Crystal & Space group & System & measured & Method & Remark & Result \\
\hline
manganese dichloride & P4/nbm & - & - & DFT (PBEsol) & doubtful: differences from other cells or methods may come from unequal k-meshes, smearings or other settings & max. atomic spin moment m$_{s}$ 4.526 μ_B \\
Sn$_{7}$Fe$_{7}$F$_{34}$ & C2/m & - & - & DFT-LDA & not the ground state & max. atomic spin moment m$_{s}$ 4.077 μ_B \\
FeTlSi$_{3}$O$_{8}$ & P-1 & - & - & PBE+U & - & max. atomic spin moment m$_{s}$ 4.280 μ_B \\
MoMnSr$_{2}$O$_{6}$ & I4/m & - & MoMnSr2O6 (P21/c): ordered moment 4.17 μB (for Mn, 1.8 K, neutron powder diffraction) & hybrid DFT (HSE06) & doubtful & max. atomic spin moment m$_{s}$ 2.675 μ_B \\
VTiHfSe$_{6}$ & Cm & - & - & HSE06+D3(BJ) & - & max. atomic spin moment m$_{s}$ 1.733 μ_B \\
MnNaCs$_{2}$H$_{6}$ & P-3m1 & ε$_{biax}$ = +1.5% in the (0001) plane & - & mBJ & - & max. atomic spin moment m$_{s}$ 1.839 μ_B \\
lead ferrotantalate & Pmm2 & - & Pb2FeTaO6 (alloy, R3m): ordered moment 3.08 μB (for Fe, 10 K, neutron powder diffraction) & LAK & not the ground state & max. atomic spin moment m$_{s}$ 4.165 μ_B \\
BaSrScFeO6 & F-43m & - & - & TM & - & max. atomic spin moment m$_{s}$ 2.279 μ_B \\
alpha-nickel(II) molybdate & - & +2.4% biaxial strain parallel to (100), zero out-of-plane strain & unstrained NiMoO4 (C2/m): ordered moment 1.62 μB (for Ni, 1.5 K, neutron powder diffraction) & DFT (PBEsol) & - & max. atomic spin moment m$_{s}$ 1.536 μ_B; strain energy E$_{s}$ 13.66 meV atom⁻¹; avg. in-plane stress (+ = tension) 7.160 GPa \\
inverse Heusler AlCoMn$_{2}$ & F-43m & [110]–[001] shear strain: +1.8% & - & DFT (r2SCAN) & - & max. atomic spin moment m$_{s}$ 3.537 μ_B \\
MnCrF$_{6}$ & R-3 & - & - & hybrid DFT (HSE06) & - & max. atomic spin moment m$_{s}$ 3.721 μ_B \\
U3O8 & P-62m & - & - & BEEF-vdW & - & max. atomic spin moment m$_{s}$ 0.735 μ_B \\
CdNiO2 & Pmmm & on the lattice of MgNiO2 & - & LDA+U & - & max. atomic spin moment m$_{s}$ 1.619 μ_B \\
VTi$_{2}$HfO$_{8}$ & C222 & - & - & SCAN & - & max. atomic spin moment m$_{s}$ 0.939 μ_B \\
IrNaF$_{6}$ & R-3m & - & - & DFT (r2SCAN) & - & max. atomic spin moment m$_{s}$ 1.307 μ_B \\
SnCrO$_{2}$ & P6$_{3}$/mmc & magnetic moments in a 90° spiral & - & DFT-LDA & - & max. atomic spin moment m$_{s}$ 2.779 μ_B; relative energy (ferromagnetic start = 0) 0.675 meV per Cr atom \\
U$_{2}$SbN$_{2}$ & P-3m1 & - & - & DFT (PBEsol) & doubtful & max. atomic spin moment m$_{s}$ 1.090 μ_B \\
HMnOI & Pmc2$_{1}$ & ε$_{biax}$ = -3% in the (010) plane & - & r2SCAN+rVV10 & - & max. atomic spin moment m$_{s}$ 4.510 μ_B \\
NpC6 & P4/mmm & - & - & hybrid DFT (HSE06) & not the ground state & max. atomic spin moment m$_{s}$ 3.616 μ_B \\
KMnF3 & I4/mcm & +3% uniaxial strain along [001] & unstrained KMnF3 (Pnma): ordered moment 4.8 μB (for Mn, 10 K, neutron powder diffraction) & HSE12 & not the ground state & max. atomic spin moment m$_{s}$ 4.667 μ_B \\
CuK$_{2}$C$_{2}$O$_{6}$ & Fdd2 & - & - & DFT (PBEsol) & - & max. atomic spin moment m$_{s}$ 0.586 μ_B \\
CuS$_{2}$C$_{2}$O$_{6}$F$_{6}$ & P-1 & under uniaxial strain of -0.5% in the [010] direction & - & HSE06+D3(BJ) & - & max. atomic spin moment m$_{s}$ 0.815 μ_B \\
C$_{14}$H$_{16}$Cu$_{2}$N$_{8}$S$_{4}$ & P-1 & P = 2 GPa & - & PBEsol+SOC & - & max. atomic spin moment m$_{s}$ 0.417 μ_B; maximum absolute local orbital moment 0.022 μ_B \\
CsMnBr3 & Pm-3m & - & CsMnBr3 (P63/mmc): ordered moment 3.3 μB (for Mn, neutron diffraction) & hybrid DFT (HSE06) & - & max. atomic spin moment m$_{s}$ 4.551 μ_B \\